At the HSE level, Ti3GaC (#221) shows a lowest zone-center optical phonon frequency (negative if imaginary) of 168.0 cm-1.
According to HSE, Au3Sn2In (#187) has a mean atomic volume of 22.8 Å³/atom.
According to GGA-PBEsol, SrMg2Si2 (I4/mmm) (on the lattice of BaMg2Si2) (remark: doubtful: two programs disagree under PBEsol) has a direction-averaged Drude plasma frequency of 3.026 eV, a bulk resistivity × MFP, directional mean of 30.91 10⁻¹⁶ Ω m² and a (ρλ)_c of 29.05 10⁻¹⁶ Ω m².
According to r²SCAN, Mg5ZnO6 (#187) (-1% isotropic strain within the (11-20) plane) has a mean atomic volume of 10.9 Å³/atom.
According to Stillinger-Weber (force field), ordered Hg0.5Zn0.5Te (#122) (at p = 4.5 GPa) (remark: without LO-TO splitting) has a highest optical phonon frequency at Γ of 284 cm-1.
At the GGA-PBEsol level, KBaHgBi (#216) shows a lowest zone-center optical phonon frequency (negative if imaginary) of 38.81 cm-1 and a birefringence (ne − no) of 0.000.
According to PET-OMat-S+D3(BJ) (machine-learned potential), Na5CuSb2 (#166) (remark: without LO-TO splitting) has a highest optical phonon frequency at Γ of 263 cm-1.
At the B3LYP level, Pb2Be2SSe3 (P3m1) shows a computed electronic band gap of 1.05 eV.
At the MACE-MPA-0+D3(BJ) (machine-learned potential) level, SbAsO4 (#88) (remark: doubtful: the cell is unstable against strain in DFT) shows a single-crystal elastic constant C11 of 183.5 GPa, a single-crystal elastic constant C12 of 159.3 GPa, a single-crystal elastic constant C13 of 102.5 GPa, a single-crystal elastic constant C33 of 181.9 GPa and a single-crystal elastic constant C44 of -202.0 GPa.
According to PET-OMat-S (machine-learned potential), fluorite-type LuH2 (Fm-3m) (+4.5% shear strain between [001] and [110]) has a lowest zone-center optical phonon frequency (negative if imaginary) of 931.9 cm-1.
At the r²SCAN level, Au3PS4 (#121) shows a density of electronic states g(E) within roughly 0.2 eV on either side of the Fermi level of 0.034 states/eV per atom.
At the BEEF-vdW level, YAg (Cmcm) shows a mean atomic volume of 25.2 Å³/atom. As measured, YAg (Pm-3m) has a volume of 23.52 Å³/atom (diffraction).